Computed values

Within HSE06@PBE, cubic perovskite cesium cadmium bromide is found to have a computed band gap of 1.74 eV. Experimentally, CsCdBr3 (P63/mmc) has an optical gap of 4.1 eV (experimental value quoted from earlier work).

Within GGA-PBEsol, trigonal CuZnSSe in P3m1 (ε_biax = +2% in the (10-10) plane) is found to have a computed band gap of 0.00 eV.

orthorhombic Si7C in Amm2 was studied in GFN1-xTB (tight binding), where its computed band gap equals 0.00 eV.

Within GGA-PBEsol, wurtzite CdO in P63mc (-1% biaxial strain in the (11-20) plane) is found to have a computed band gap of 0.00 eV. Measurements on unstrained CdO (phase not stated) find a band gap of 0.84 eV (indirect).

Within optB88-vdW+U, orthorhombic AuCuHgI4 in P222 (at the lattice parameters of AgCuHgI4) is found to have a computed band gap of 0.53 eV.

Within vdW-DF-cx, cubic InBaH3 in Pm-3m (at the lattice parameters of LiBaH3) is found to have a computed band gap of 0.00 eV.

Within WC, tetragonal ordered Ge0.5Si0.5O2 in I-4 ((001) biaxial strain, ε∥ = -3%, ε⊥ = 0) is found to have a computed band gap of 4.53 eV.

KLaSn2O6 in I-42m (-2.25% biaxial strain in the (001) plane, other dimensions held) was studied in r²SCAN, where its computed band gap equals 2.92 eV.

Within HSE06@PBE, tetragonal LuSi2NbO8 in I-4m2 (ε_biax = +1.5% in the (001) plane) is found to have a computed band gap of 4.89 eV.

Within DFT-LDA, orthorhombic SnF2Br2 in Cmmm is found to have a computed band gap of 1.04 eV.

Within GGA-PBEsol, monoclinic ZrGeSi2O8 in Pm is found to have a computed band gap of 1.54 eV.

Within HSE06@PBE, rhombohedral ordered Ga0.5Al0.5As0.5Sb0.5 in R3m is found to have a computed band gap of 0.84 eV.

rhombohedral iron platinum in R-3m (collinear AFM, moments changing sign from one (10-11) plane to the next) was studied in GGA-PBEsol, where its computed band gap equals 0.00 eV. In experiments on FePt (P4/mmm), the band gap is 0 eV (metallic, no gap).

monoclinic CaTi2S4 in P2/m was studied in DFT-LDA, where its computed band gap equals 0.00 eV.

rhombohedral SrMgS2 in R-3m was studied in GW (G0W0@PBE), where its computed band gap equals 3.90 eV.

NaInO2 in P4mm was studied in PBEsol+D3, where its computed band gap equals 0.00 eV. Experimentally, NaInO2 (R-3m) has a band gap of 3.9 eV (powder).

PtIr in P-3m1 was studied in LDA (VWN), where its computed band gap equals 0.00 eV.

A 2D sheet of ordered TiCl1.5Br1.5 (both in-plane lattice constants changed by +1%) was studied in GGA-PBEsol (remark: doubtful: the gap is so narrow that the bands may be crossed or inverted), where its computed band gap equals 0.03 eV.

tetragonal ordered PbTi0.5Hf0.5O3 in P4/mmm was studied in HSE03, where its computed band gap equals 2.61 eV.

Ba4Y2ScSbSe10 in Cm was studied in HSE, where its computed band gap equals 1.74 eV.

orthorhombic IrRuGeSi in Pmn2_1 was studied in GGA-PBE, where its computed band gap equals 0.00 eV.

Cs2AgBiCl6 double perovskite in Fm-3m (-3.6% biaxial strain in the (111) plane) was studied in HSE06@PBE, where its computed band gap equals 2.76 eV. Measurements on unstrained Cs2AgBiCl6 (elpasolite (double perovskite), Fm-3m) find a band gap of 2.77 eV (powder, indirect).

Ga5InP6 in P3m1 was studied in r²SCAN0, where its computed band gap equals 2.87 eV.

monoclinic HfVN2F2 in Pm was studied in PW91, where its computed band gap equals 0.00 eV.

Within HSE06@PBE, orthorhombic SnSi2O6 in C222 (ε_biax = +0.8% in the (001) plane) is found to have a computed band gap of 5.16 eV.

Within MS2, orthorhombic ordered Hf0.5Zr0.5TaSi2 in Pmm2 is found to have a computed band gap of 0.00 eV.

rhombohedral ScInGa2O6 in R3 was studied in SCAN, where its computed band gap equals 3.07 eV.

trigonal Ga2AlN3 in P3m1 was studied in DFT-LDA, where its computed band gap equals 2.47 eV. In experiments on Ga2AlN3 (alloy, P63mc), the band gap is 4.09 eV (film, photoluminescence peak).

Within GGA-PBEsol, PbCdSeTe in R3m (on the lattice of PbZnSeTe) is found to have a computed band gap of 0.34 eV.

tetragonal CuAgCl2 in P-4m2 (1 GPa) was studied in GLLB-SC, where its computed band gap equals 2.17 eV.

Cd4GeSiO8 in I-4 (on the lattice of Zn4GeSiO8) was studied in HSE, where its computed band gap equals 2.94 eV.

Within SCAN, γ-titanium aluminide in P4/mmm is found to have a computed band gap of 0.00 eV. Experiment gives TiAl (phase not stated) a band gap of 0 eV (metallic, no gap).